Simulation summary

Experiment gives ZnO (P63mc) a = 3.25, c = 5.21 Å (wurtzite, 300 K). HSE predicts that the zinc oxide ZnO has a cell length a of 3.249 angstrom and a cell length c of 5.223 angstrom.
In experiments on NiNaO2 (C2/m), a = 5.321, b = 2.844, c = 5.582 Å (powder diffraction, on the paper's own axes). r²SCAN predicts that O'3-NiNaO2 has a cell length a of 5.332 angstrom, a lattice constant b of 2.826 angstrom, a cell length c of 5.544 angstrom and a unit-cell angle β of 110.92 degrees.
In the lab, ScPt3 (Pm-3m) shows a = 3.958 Å (ordered Cu3Au type). r²SCAN gives L12 ScPt3 (space group Pm-3m) a cell length a of 3.978 angstrom.
As measured, GaVMn2 (Fm-3m) has a = 5.914 Å (polycrystal, powder XRD). r²SCAN+D3 predicts that Heusler GaVMn2 has a cell length a of 6.009 angstrom.
Experimentally, CePt2 (Fd-3m) has a = 7.73 Å (polycrystal, X-ray diffraction). GGA-PBE gives CePt2 intermetallic (space group Fd-3m) a cell length a of 7.770 angstrom.
AM05 gives the potassium copper gallium selenide K2CuGa3Se6 (space group C2/c) a cell length a of 11.050 angstrom, a lattice constant b of 11.074 angstrom, a cell length c of 20.910 angstrom and a unit-cell angle β of 97.66 degrees.
When Rh3Zr (Pm-3m) is measured, a = 3.928 Å (Cu3Au-type, zirconium-rich limit of homogeneity range). r²SCAN+rVV10 gives L12 Rh3Zr a cell length a of 3.917 angstrom.
When Ti2LiO4 (Fd-3m) is measured, a = 8.403 Å (normal spinel, powder x-ray diffraction). HSEsol gives spinel Ti2LiO4 a cell length a of 8.351 angstrom.
Experimentally, Sb2Te3 (R-3m) has a = 4.264, c = 30.458 Å (tetradymite, 298 K). HSE06+D3 gives tellurantimony (Sb2Te3) a cell length a of 4.202 angstrom and a cell length c of 29.849 angstrom.
When Fe2CdO4 (Fd-3m) is measured, a = 8.69 Å (cF56). LAK gives spinel Fe2CdO4 (space group Fd-3m) a cell length a of 8.801 angstrom.
Experimentally, TiH2 (Fm-3m) has a = 4.44 Å (fcc, made by self-propagating combustion synthesis, X-ray diffraction). BEEF-vdW predicts that fluorite-type TiH2 has a cell length a of 4.426 angstrom.
Measurements on GaMnNi2 (Fm-3m) find a = 5.825 Å (cubic L2_1 Heusler austenite, powder, neutron diffraction). AM05 gives cubic Heusler GaMnNi2 a cell length a of 5.709 angstrom.
Experimentally, Zr2Nd2O7 (Fd-3m) has a = 10.623 Å (pyrochlore, powder XRD). revPBE gives pyrochlore Zr2Nd2O7 a cell length a of 10.824 angstrom.
Experimentally, CuBaTeF (P4/nmm) has a = 4.43, c = 9.371 Å (cell quoted from ICSD entry 245624). GGA-PBEsol gives CuBaTeF (space group P4/nmm) a cell length a of 4.362 angstrom and a cell length c of 9.274 angstrom.
Measurements on Na2Se (Fm-3m) find a = 6.823 Å (antifluorite). SCAN predicts that antifluorite Na2Se (space group Fm-3m) has a cell length a of 6.739 angstrom.
In experiments on Al3Na5F14 (P4/mnc), a = 7.01, c = 10.41 Å (chiolite). PBE0 predicts that chiolite (Al3Na5F14) has a cell length a of 7.043 angstrom and a cell length c of 10.452 angstrom.
In experiments on Cr2S3O12 (R-3), a = 8.132, c = 21.943 Å (hexagonal). SCAN predicts that Cr2S3O12 (space group R-3) has a cell length a of 8.114 angstrom and a cell length c of 21.997 angstrom.
In the lab, PbLi2GeS4 (I-42m) shows a = 6.522, c = 7.76 Å (tetragonal, 173 K). PBE0 gives PbLi2GeS4 (space group I-42m) a cell length a of 6.512 angstrom and a cell length c of 7.849 angstrom.
vdW-DF3-opt2 predicts that the potassium gold tin sulfide K2Au2SnS4 (space group P-1) has a cell length a of 7.202 angstrom, a lattice constant b of 8.149 angstrom, a cell length c of 9.127 angstrom, a unit-cell parameter α of 72.15 degrees, a unit-cell angle β of 82.97 degrees and an angle between the a and b axes of 69.32 degrees.
In experiments on TiBr4 (Pa-3), a = 11.25 Å (cubic, SnI4 type). LDA predicts that TiBr4 (space group Pa-3) has a cell length a of 10.712 angstrom.
In experiments on CaTa4O11 (P6322), a = 6.217, c = 12.271 Å (diffraction). vdW-DF2 gives CaTa4O11 (space group P6322) a cell length a of 6.371 angstrom and a cell length c of 12.499 angstrom.
Experiment gives ThSi (Pnma) a = 7.88, b = 4.15, c = 5.89 Å (diffraction, on the paper's own axes). GGA-PBE gives ThSi (space group Pnma) a cell length a of 7.967 angstrom, a lattice constant b of 4.136 angstrom and a cell length c of 5.897 angstrom.
Experiment gives ScPO4 (I41/amd) a = 6.573, c = 5.792 Å (powder X-ray diffraction). MS2 gives zircon-type ScPO4 (space group I41/amd) a cell length a of 6.600 angstrom and a cell length c of 5.778 angstrom.
In the lab, GaTe (C2/m) shows a = 17.404, b = 4.077, c = 10.456 Å (on the paper's own axes). LDA gives monoclinic GaTe a cell length a of 16.884 angstrom, a lattice constant b of 4.052 angstrom, a cell length c of 10.230 angstrom and a unit-cell angle β of 102.78 degrees.